Simulation summary

orthorhombic VPd2 in #71, -2.4% axial strain in the [001] direction; r2SCAN (remark: without LO-TO splitting); top optical phonon: 231 cm⁻¹
monoclinic MnFe2Ni3 in #10; rVV10+SOC; net moment: 1.38 μB per atom
rhombohedral SrAg4Sb2 in #166, +3% axial strain in the [11-20] direction; HSE06; calculated band gap: 0.00 eV
orthorhombic RhPtCuAl in #47; r2SCAN; energy of formation: -0.66 eV per atom
tetragonal KInCl4 in #82; LDA; hole mass (harmonic mean over directions): 1.237 m_e
rhombohedral Ge7Si3 in #160, ε_biax = +2.4% in the (11-20) plane; HSEsol; calculated smallest direct gap: 1.029 eV; energy relative to the unstrained cell: 14.69 meV/atom; mean in-plane stress, positive in tension: 4.403 GPa
Ga3B2NAs4 in R3m; r2SCAN; volume: 16.7 Å³ per atom
orthorhombic CuHg2AlSe2S2 in #42; TM; volume: 23.3 Å³ per atom
rhombohedral SrCaPt3Zn in #160, +1.5% axial strain in the [1-100] direction; r2SCAN; lowest optical phonon at the zone centre (negative if imaginary): 76.28 cm⁻¹
monoclinic W2SnS3Se3 in #8; r2SCAN+D3(BJ) (remark: doubtful); mean electron mass: 0.51 electron masses
orthorhombic LiCa2Mg3Au6 in #65; MACE-MPA-0 (machine-learned potential); energy of formation: -0.64 eV per atom
Sn2Se in P63/mmc; HSE06; volume: 26.3 Å³ per atom
monoclinic Mg5Se2STe2 in #8; PET-MAD-S 1.6 (machine-learned potential); shear modulus (Hill average): 16.44 GPa; Young's modulus (Hill average): 43.82 GPa; highest zone-centre vibration of the computed cell: 346.5 cm⁻¹; energy of mixing from Mg5Se3Te2 and Mg5S3Te2 in the Imm2 structure: 1.526 meV/atom; Poisson's ratio (Hill average): 0.333; longitudinal speed of sound in a polycrystal: 4.435 km/s
monoclinic Au2N2C2SO in #6, ε_biax = +3% in the (001) plane; PET-OMat-S+D3(BJ) (machine-learned potential); lowest optical phonon at the zone centre (negative if imaginary): 65.61 cm⁻¹
rhombohedral Cd3Zn4Se7 in #160; LDA; energy of formation: -0.59 eV per atom
GeSb2Se2Te2 in R-3m; PET-OMat-S (machine-learned potential); energy of formation: -0.04 eV per atom
hexagonal TiAu5 in #189, with the lattice vectors of ScAu5; revTPSS; calculated band gap: 0.00 eV
monoclinic BaSrMo2O8 in #6, ε_biax = -0.8% in the (100) plane; HSE06; volume: 16.7 Å³ per atom
AgAuCl4 in C2/c, +1% biaxial strain in the (001) plane; r2SCAN+D3(BJ); energy relative to the unstrained cell: 0.235 meV/atom; mean in-plane stress, positive in tension: 0.153 GPa
tetragonal InScTi2Ag2 in #107; PBEsol; net moment: 0.22 μB per atom
BaZnSn in Cmcm; HISS; volume: 31.7 Å³ per atom [measured: BaZnSn (P63/mmc): volume 31.37 Å³/atom (diffraction)]
orthorhombic Sr2Ag2Al in #71; HSE12s; density of states within about 0.2 eV of the Fermi level: 0.453 states/eV per atom
tetragonal ZrTaIr6 in #123; r2SCAN; lattice constant a: 5.555 Å; lattice constant c: 3.923 Å; density: 19.55 g/cm³; mean distance to the nearest neighbour: 2.745 Å
rhombohedral InScO3 in #155, with the lattice vectors of InGaO3; HSE06+BSE; refractive index at 589 nm with excitons: 2.067